Formula	Symmetry	Case	Method	Remark	Result	experiment
V₆Mo₂Mn(001)	No. 12	18.9 Å thin film	r2SCAN	-	surface energy γ 3.21 J/m^2	-
InAl₂As₃(100)	No. 31	6.2 Å thin film	HSE06	-	ionization energy 5.70 eV	-
CaFAt	No. 129	-	PET-MAD-S 1.6+D3(BJ) (machine-learned potential)	without LO-TO splitting	ω_max(Γ) 309 cm-1	-
Ruddlesden-Popper Sr₂TiO₄	-	selenium incorporated on the oxygen sublattice (SeO) (next to 1 Ti), doped with 5% selenium	HISS	-	calculated maximum gap around the Fermi energy 3.467 eV; calculated occupied-unoccupied gap 3.467 eV	undoped Sr2TiO4 (I4/mmm): band gap = 3.5 eV (powder, UV-Vis against BaSO4)
CoSeS	No. 156	two-dimensional crystal, 3 monolayers	rVV10	-	density of states within about 0.2 eV of the Fermi energy 0.750 states/eV per atom	-
CaAuAl	No. 62	neutral calcium-on-gold antisite (CaAu), supercell size: 24 atoms, reference: pure elements	rev-vdW-DF2	doubtful: it includes the strain energy of another functional's geometry	energy of formation 3.54 eV	-
Cu2HgSiSeTe3	Cm	(010) surface, 12.8 Å film	LDA	doubtful: the cells may differ in a second way, such as a distortion that only some of them made, so their differences needn't come from the stated change	ionization energy 5.22 eV	-
BaPt₂GeBi(010)	No. 11	9.3 Å thin film	HISS+SOC	-	vacuum work function 3.56 eV	-
Ca₂Cu₃ZnGe₄	No. 115	neutral calcium vacancy (VCa), 30-site supercell	HISS	-	density of states within about 0.4 eV of the Fermi energy 0.287 states/eV per atom	-
TiAu₂	No. 139	magnesium incorporated on the gold sublattice (MgAu), doped with 25% magnesium	WC	doubtful: the cells may differ in a second way, such as a distortion that only some of them made, so their differences needn't come from the stated change	density of states within about 0.4 eV of the Fermi energy 0.790 states/eV per atom; electron spin polarization in an energy window around EF 24.91 %; net spin magnetisation per cell 1.595 μ_B; maximum atom-resolved spin moment 0.754 μ_B	-
NiSn₃	No. 176	-	PBEsol	-	calculated Eg 0.00 eV	-
ZrSe₂(100)	No. 29	13.3 Å thin film	HSE06@PBE	-	calculated Eg 1.74 eV	bulk ZrSe2 (P-3m1): band gap = 1.18 eV
Ca₄Au₅Si₃	No. 8	neutral gold vacancy (VAu) (site 3 of 5), 36-site supercell	HSE12s	doubtful: the average over energy may be far from the value at the Fermi level itself, and can even change the other way	density of states within about 0.4 eV of the Fermi energy 0.262 states/eV per atom	-
CsLi₂YBr₆	No. 1	cadmium incorporated on the lithium sublattice (CdLi) (site 2 of 2), substituted fraction x = 1/6	SOGGA	-	net spin magnetisation per cell 1.001 μ_B; maximum atom-resolved spin moment 0.300 μ_B	-
Zr₂TaMoC₄	No. 10	-	SevenNet-0 (machine-learned potential)	-	average volume per atom 11.9 Å3/atom	-
Cd₆HgTe₇	No. 160	neutral cadmium-on-tellurium antisite (CdTe) (site 2 of 7), supercell size: 42 atoms, reference: pure elements	vdW-DF-cx	doubtful: it includes the strain energy of another functional's geometry	energy of formation 3.30 eV	-